Compound; Space group; Case; Functional; Remark; Result; experiment
CoFePd2; Pmm2; -; PET-OMat-S (machine-learned potential); -; "shear modulus (Hill average) 46.18 GPa; Young's modulus (Hill average) 126.7 GPa; Poisson's ratio (Hill average) 0.371; longitudinal speed of sound in a polycrystal 4.755 km/s; transverse speed of sound in a polycrystal 2.151 km/s; elastic Debye temperature 302.3 K"; -
B4ThTi; Cmmm; -; r2SCAN; -; "density 7.826 g/cm³; mean distance to the nearest neighbour 2.073 Å; lattice constant a 7.594 Å; lattice constant b 9.727 Å; lattice constant c 3.713 Å; mean distance from the Ti site to its 11 nearest neighbours 2.437 Å"; -
B2HfSc; Pmc21; -; PET-MAD-S 1.6 (machine-learned potential); -; volume 13.1 Å³/atom; -
AgCuTi2; P4mm; -; PBEsol; -; formation energy -0.09 eV/atom; -
C2MoTa; P4/mmm; -1% uniaxial strain along [110]; r2SCAN+D3(BJ); -; "density of states within about 0.2 eV of the Fermi level 0.444 states/eV per atom; energy relative to the unstrained cell 2.335 meV/atom; uniaxial stress, positive in tension -7.157 GPa"; -
SnSi7; Amm2; +1% biaxial strain in the (001) plane; PBEsol0; -; theoretical band gap 1.45 eV; -
NTaV; P4/nmm; -; r2SCAN+rVV10; doubtful: it includes the strain energy of another functional's geometry; formation energy -1.06 eV/atom; -
AlInSb2; P-4m2; +2.4% uniaxial strain along [001], other dimensions held; r2SCAN; -; lowest optical phonon at the zone centre (negative if imaginary) 55.97 cm⁻¹; -
Cu2Ni; I4/mmm; +1.6% biaxial strain in the (001) plane; rev-vdW-DF2; doubtful; density of states within about 0.2 eV of the Fermi level 0.649 states/eV per atom; -
AlMo3Nb3Pt; Pmm2; -1.5% biaxial strain in the (100) plane; PET-MAD-S 1.6 (machine-learned potential); -; "energy relative to the unstrained cell 9.021 meV/atom; mean in-plane stress, positive in tension -6.069 GPa"; -
CoNaO2; P-3m1; -; vdW-DF-cx; doubtful: it includes the strain energy of another functional's geometry; energy relative to the R-3m structure 55.85 meV/atom; -
GeS2Se2Sn; -; nanosheet; LDA; doubtful; mean electron effective mass 0.31 m_e; -
O4SiZr; P4/nbm; +4.5% shear strain between [100] and [001]; PBEsol; -; "energy relative to the unstrained cell 6.225 meV/atom; shear stress 4.526 GPa"; -
Cd2WC2; Imm2; -; PBEsol; -; "density 7.898 g/cm³; mean distance to the nearest neighbour 2.149 Å; lattice constant a 3.051 Å; lattice constant b 8.276 Å; lattice constant c 7.205 Å; mean distance from the W site to its 4 nearest neighbours 2.068 Å"; -
Co3NiC2; Pm; +2.4% biaxial strain in the (001) plane; SevenNet-0 (machine-learned potential); -; "energy relative to the unstrained cell 7.083 meV/atom; mean in-plane stress, positive in tension 5.025 GPa"; -
GeO12Si2Sn3; P2; -; PBE; doubtful; hole mass (harmonic mean over directions) 5.196 m_e; -
As3GaIn3P; Pmm2; -1% biaxial strain in the (001) plane; PET-OMAD-S (machine-learned potential); -; "energy relative to the unstrained cell 1.333 meV/atom; mean in-plane stress, positive in tension -0.810 GPa"; -
Pb2STe; R-3m; -; PBE; -; theoretical smallest direct gap 0.575 eV; -
zincblende CdTe; -; +1% uniaxial strain along [001]; LDA; -; lowest optical phonon at the zone centre (negative if imaginary) 152.7 cm⁻¹; -
GaIn2P3; I-4m2; -; r2SCAN; without LO-TO splitting; highest zone-center phonon frequency 349 cm-1; -
O2Ti; Fd-3m; -; PBE; -; volume 24.7 Å³/atom; O2Ti (P42/mnm): volume = 10.38 Å³/atom (diffraction)
Si3Sn; P21/m; on the lattice of GeSi3; r2SCAN; -; lowest optical phonon at the zone centre (negative if imaginary) -71.48 cm⁻¹; -
Sn2SSe; Pmm2; -1.5% uniaxial strain along [010], other dimensions held; PBE; -; "energy relative to the unstrained cell 2.424 meV/atom; uniaxial stress, positive in tension -1.994 GPa"; -
L12 Pd3Sc; Pm-3m; -; LDA; -; density of states within about 0.2 eV of the Fermi level 0.664 states/eV per atom; -